Calculated properties

When pyrochlore-type La2Zr2O7 is calculated with HSE06 with spin-orbit coupling where it matters, at 300 K, the density of states effective mass for electrons mde with the HSE06 hybrid functional is 0.91 m₀.

We ran DFT-r2SCAN on monoclinic Ta5W5Mo2 (C2/m) and found that its shear modulus μ is 100 GPa and its tensile modulus is 265 GPa.

Experiment gives BaS3 (P-421m) an optical gap of 2.6 eV (give or take 0.1, at room temperature, from a Tauc plot of transmittance, on a polycrystalline film) and a band gap of 2.51 eV (nanostructure, diffuse reflectance). When orthorhombic BaS3 (P21212) is calculated with DFT-HSE06, the computed minimum vertical gap between the valence and conduction bands is 2.07 eV and the computed SOC-corrected band gap is 1.98 eV.

We ran DFT-r2SCAN on the (215) surface of tetragonal Hf4TaOs5 (P4/mmm) and found that its γ_surf is 2.9 J/m^2.

We ran DFT-r2SCAN on monoclinic Ba6La2Ga4O15 (Cc) (remark: without LO-TO splitting) and found that its top zone-centre optical mode is 707 cm⁻¹.

When monoclinic Mg18Hg17InS36 (C2) is calculated with r²SCANh, the magnetic moment is 0.0 μB per atom.

When orthorhombic TaMoTe4 (Pmn21) is calculated with r²SCAN+D4, the magnetic moment is 0.0 μB per atom.

When Heusler PrAg2In is calculated with DFT-r2SCAN, the formation energy per atom is -0.4 eV per atom.